Simulation summary

Crystal	Space group	Case	Functional	Remark	Result	experimental value
trigonal GaAl2N3 (11-20) surface	P3m1	d_slab = 4.7 Å	DFT-PBEsol	-	ionization potential 5.36 eV	-
orthorhombic SnGeO4 (1 0 0) surface	Pmn21	d_slab = 9.2 Å	DFT-PBEsol	-	nearest-neighbor distance averaged over all atoms 1.893 Å; slab thickness d between the centres of the outermost atoms 8.276 Å; minimum distance between any two atoms 1.771 Å	-
monoclinic Ru3MnO8	C2/m	neutral interstitial H atom (H_i), 24-atom supercell	DFT-PBE	-	density of electronic states g(E) within roughly 0.4 eV on either side of the Fermi level 0.567 states/eV per atom; spin polarization P close to the Fermi level 8.02 %; total magnetic moment per cell 3.537 Bohr magnetons; maximum local spin moment 2.275 Bohr magnetons	-
monoclinic Mn2Fe2Pt5Ni7	P2	-	PET-OMat-S (machine-learned potential)	-	V/N 12.9 Å³/atom	-
WSSe	Pm	sheet, 1 layer	DFT-PBE	doubtful	EA 3.13 eV	-
orthorhombic Sr2Si (0 1 0) surface	-	d_slab = 5.2 Å	PBE+D3(BJ)	-	ionization potential 0.43 eV	-
cubic MgAg	Pm-3m	-	DFT (LDA)	-	V/N 17.0 Å³/atom	volume = 16.85 Å³/atom (diffraction)
Ga2AlP2Sb	-	(11-20) film, about 8 Å thick (on the ordered crystal's own axes), with As for the outermost Sb	HSE06@PBE	-	theoretical electronic band gap 1.58 eV	-
BiSbSeTe2	-	sheet	PBE+D3	-	ionization potential 5.08 eV	-
HgZnTe2	R3m	-	Stillinger-Weber (force field)	-	V/N 30.9 Å³/atom	-
trigonal Zn6S4SeTe	P3m1	neutral Te-on-S antisite (Te_S) (site 4 of 4), 36-atom supercell	DFT-PBEsol	-	average outward breathing displacement of the defect's nearest neighbours 0.218 Å; largest displacement of a host atom 0.222 Å	-
Ba3CaZr4O12	P-42m	-	SevenNet-l3i5+D3(BJ) (machine-learned potential)	-	E_form -3.29 eV/atom	-